Calculations on Ac₂Sr₂O₅ in Cmce with HSE06 yield a calculated VBM–CBM gap of 4.98 eV.

With r2SCAN+rVV10, we obtain for cubic perovskite barium titanium oxide (no spin) an atomic volume of 12.6 Å^3/atom. In experiments on BaTiO3 (Pm-3m), the volume is 12.89 Å³/atom (diffraction).

With r²SCAN, we obtain for the (11-1) surface of Hf2TaC2 in C2/c a work function φ of 3.64 eV.

With r²SCAN, we obtain for Lu2Ni2GaGe3 in Immm a net magnetic moment μ of 0.00 Bohr magnetons per atom.